Simulation summary

We ran HSEsol on orthorhombic ordered Ga0.5Al0.5As (Pmn2_1, #31) and found that its theoretical energy band gap is 1.99 eV. We ran HSE06@PBE on the rhombohedral ordered PbSe0.5Te0.5(11-20) surface (R-3m, #166) (film 8.9 angstroms in thickness) and found that its ionization potential is 4.97 eV. When the neutral Cr vacancy (VCr) in O3-type NaCrS2 (28-atom simulation cell, with respect to the elemental phases) is calculated with r2SCAN, the formation enthalpy is 5.49 eV. When Br substituting for S in 1T-NbS2 (P-3m1) (under +1% of biaxial strain in the (0001) plane, 1 in 18) is calculated with LDA, the density of states within about 0.4 eV of the Fermi energy is 0.404 states/eV per atom. When an isolated sheet of alpha-GeS (layer number N = 1) is calculated with r²SCAN+rVV10, the harmonic mean of the directional hole effective masses is 0.316 m_0. We ran r2SCAN on tetragonal InGa4AsP4 (I-4, #82) (remark: doubtful: it includes the strain energy of another functional's geometry) and found that its formation enthalpy is -0.47 eV/atom. When rhombohedral BaPbSSe (R3m, #160) is calculated with PBEsol, the theoretical smallest direct gap is 1.611 eV. When the hexagonal ZnSnN2(11-20) surface (P-6m2, #187) (film 7.3 angstroms in thickness) is calculated with PET-OMat-S (machine-learned potential), the specific surface energy is 0.93 J/m^2. When an isolated sheet of tetradymite (Bi2Te2S) (N = 2 layers) is calculated with r2SCAN, the electron affinity is 4.51 eV. We ran PBEsol on the neutral O vacancy (VO) (site 5 of 5) in orthorhombic LaAs3O9 (C222_1, #20) (26 atoms/cell) and found that its average nearest-neighbor outward relaxation at the defect site is -0.202 Å and its maximum atomic displacement in the host lattice is 0.206 Å. We ran PBE on the (010) surface of MnNiP (Pnma) (6.9 Å film) and found that its net magnetization is 1.04 μ_B/atom. We ran PBEsol on fluorite-type PbF2 and found that its lattice parameter a is 5.893 Å, its volumetric mass density is 7.959 g cm⁻³, its mean nearest-neighbour (NN) spacing is 2.552 Å and its average distance d_avg from Pb to the 8 nearest atoms is 2.552 Å. Experimentally, it has a = 5.927 Å (β, fluorite type) and a density of 7.762 g/cm³ (CaF2 type, powder, 310 K, X-ray diffraction). When monoclinic Y4AsO4Cl (P2/m, #10) is calculated with r2SCAN, the formation enthalpy is -3.33 eV/atom. When the (110) surface of BaPbSO6 (F-43m) (8.8 Å film) is calculated with PBE (remark: doubtful: the cell's symmetry or starting geometry may have kept it from a lower structure), the specific surface energy is 0.43 J/m^2. When an isolated sheet of monoclinic WMoReS6 (Cm, #8) (layer number N = 1) is calculated with r²SCAN+D3(BJ), the density of states within about 0.2 eV of the Fermi energy is 0.437 states/eV per atom. We ran SevenNet-0 (machine-learned potential) on the (001) surface of WCoB (Pnma) (9.8 Å film) and found that its specific surface energy is 3.74 J/m^2. We ran PET-OMat-S (machine-learned potential) on monoclinic Al2In4N3P3 (Cm, #8) and found that its VRH shear modulus G is 42.25 GPa, its Hill-averaged Young's modulus is 108.7 GPa, its highest phonon frequency at q = 0 for the cell used in the calculation is 660.2 cm-1 and its mixing enthalpy with respect to P3m1 Al2NP and P3m1 In2NP is -13.71 meV/atom. When TiNbSi2 (Immm) is calculated with PW91, the density of states within about 0.2 eV of the Fermi energy is 0.482 states/eV per atom and the average v_F is 5.294 10⁵ m/s. When orthorhombic SnCN2H5I3 (Amm2, #38) is calculated with LDA, the lattice parameter a is 6.270 Å, the b-axis length is 8.562 Å, the c-axis lattice parameter is 8.700 Å, the volumetric mass density is 3.872 g cm⁻³, the mean nearest-neighbour (NN) spacing is 1.678 Å and the average distance d_avg from I to the 5 nearest atoms is 3.037 Å. When it is measured, a = 6.329, b = 8.955, c = 8.946 Å (340 K, diffraction, on the paper's own axes). When the monoclinic IrCu5Al4(010) surface (C2/m, #12) (film 4.0 angstroms in thickness) is calculated with PET-OMat-S (machine-learned potential), the specific surface energy is 1.34 J/m^2. When the (11-20) surface of MnMoN2 (P63/mmc) (4.2 Å film) is calculated with LDA, the workfunction is 4.57 eV. When Bi on the W site (BiW) (next to 6 Se) in trigonal ordered WS0.5Se1.5 (P3m1, #156) (with 12.5% bismuth) is calculated with rev-vdW-DF2, the theoretical HOMO-LUMO gap is 0.000 eV. We ran r2SCAN on a (100) thin film of NiPt (around 9 Å thick, {111} surface in the parent cubic setting, substitutional Ru on the outermost Pt sites) and found that its net magnetization is 1.02 μ_B/atom. When MgCd2ZnS4 (P3m1) is calculated with PBEsol, the elastic stiffness coefficient c13 is 45.04 GPa, the elastic stiffness coefficient c33 is 107.1 GPa, the elastic stiffness coefficient c44 is 16.74 GPa, the Voigt-Reuss-Hill Poisson ratio ν_VRH is 0.358, the aggregate compressional wave velocity V_P is 4.696 km s⁻¹ and the transverse sound velocity v_t of the polycrystalline aggregate is 2.207 km s⁻¹.